{"compound": "RhSn2", "space_group": "Fm-3m", "method": "N12", "density of electronic states g(E) within roughly 0.2 eV on either side of the Fermi level [states/eV per atom]": 0.387, "mean Fermi velocity ⟨vF⟩ [10⁵ m/s]": 8.392, "Hill shear modulus [GPa]": 36.22, "VRH Young's modulus [GPa]": 97.89, "second-order elastic constant C11 [GPa]": 160.8, "second-order elastic constant C12 [GPa]": 84.32}
{"compound": "MoP", "space_group": "P-6m2", "system": "+2.4% uniaxial strain along [1-100]", "method": "rVV10", "lowest optical-branch frequency at the BZ center (negative for an imaginary mode) [1/cm]": 371.2}
{"compound": "CuCNS", "space_group": "P63mc", "method": "HSE", "calculated direct gap Eg,dir [eV]": 3.659, "lab value": "CuCNS (rhombohedral beta-CuCNS, R3m): smallest direct gap 3.84 eV (film, UV-vis absorption)"}
{"compound": "tetragonal HfMnAu4", "space_group": "P4/mmm", "method": "MACE-MPA-0 (machine-learned potential)", "volume per atom [Å³/atom]": 17.9}
{"compound": "Mg3ZnO4", "space_group": "C2/m", "system": "+1.5% biaxial strain in the (100) plane", "method": "HSEsol", "calculated direct gap Eg,dir [eV]": 5.212}
{"compound": "orthorhombic BaSr2CaSe4", "space_group": "Cmmm", "system": "+0.75% biaxial strain parallel to (010)", "method": "r²SCAN", "first-shell Sr bond distance (max.) [Å]": 3.168, "perpendicular strain ε⊥ along the (010) normal [%]": -0.246}
{"compound": "rhombohedral Ba2AsI", "space_group": "R-3m", "method": "HSE", "volume per atom [Å³/atom]": 42.2}
{"compound": "orthorhombic LaTaO4", "method": "HSE", "calculated energy gap [eV]": 4.95}